Zr5C3Si2 (C2/m), arsenic incorporated on the silicon sublattice (AsSi), substitution level 1/6; DFT-LDA; density of states within about 0.4 eV of the Fermi level: 0.335 states/eV per atom
Th5Bi3 (P63/mcm); GGA-PBEsol; density of states within about 0.4 eV of the Fermi level: 1.216 states/eV per atom
NbO (Pm-3m); GGA-PBEsol; density of states within about 0.4 eV of the Fermi level: 0.387 states/eV per atom
Co2NiCu2Al5 (P4mm), silicon incorporated on the aluminum sublattice (SiAl) (site 2 of 5), x_Si = 10%; GGA-PBEsol; density of states within about 0.4 eV of the Fermi level: 0.372 states/eV per atom; spin polarisation near the Fermi level: 1.46 %; net spin moment of the cell: 1.401 μB; largest spin moment on one atom: 0.420 μB
cuprostibite (Cu2Sb), silver incorporated on the copper sublattice (AgCu) (12-fold site), -1.5% biaxial strain in the (001) plane, 1/16 doping; vdW-DF-cx; density of states within about 0.4 eV of the Fermi level: 0.297 states/eV per atom
L10-ordered PtFe; BLYP (remark: not the ground state); density of states within about 0.4 eV of the Fermi level: 1.046 states/eV per atom; largest spin moment on one atom: 2.910 μB [experiment: ordered moment = 2.8 μB (for Fe, by neutron diffraction, on a bulk sample)]
CSi3 (C2/m); revTPSS; density of states within about 0.4 eV of the Fermi level: 0.144 states/eV per atom
InLiO (P4/mmm), cobalt incorporated on the lithium sublattice (CoLi), x_Co = 25%; WC (remark: doubtful); density of states within about 0.4 eV of the Fermi level: 0.431 states/eV per atom; spin polarisation near the Fermi level: -55.04 %
VNbAs2Cl2 (P2/m), ruthenium incorporated on the niobium sublattice (Ru_Nb), substitution level 1/4; GGA-PBEsol; density of states within about 0.4 eV of the Fermi level: 0.471 states/eV per atom; net spin moment of the cell: 0.000 μB; largest spin moment on one atom: 0.570 μB
Sn4As3P (Pm-3m); r²SCAN; density of states within about 0.4 eV of the Fermi level: 0.319 states/eV per atom
Sr3Zr3Mg2 (P-4m2), neutral strontium-site vacancy (VSr) (14-fold site), periodic cell with 32 atoms; GGA-PBE; density of states within about 0.4 eV of the Fermi level: 1.296 states/eV per atom
Ni3Sb4 (C2/m); WC; density of states within about 0.4 eV of the Fermi level: 0.531 states/eV per atom
SrAl2Si2 (P-3m1); DFT-LDA; density of states within about 0.4 eV of the Fermi level: 0.157 states/eV per atom
Cs4Au7Sn2 (R-3m); r²SCAN; density of states within about 0.4 eV of the Fermi level: 0.257 states/eV per atom
ZrTaAlC (P-6m2); SCAN; density of states within about 0.4 eV of the Fermi level: 0.331 states/eV per atom
ZrNbW2N4 (Pmm2); r²SCAN; density of states within about 0.4 eV of the Fermi level: 0.241 states/eV per atom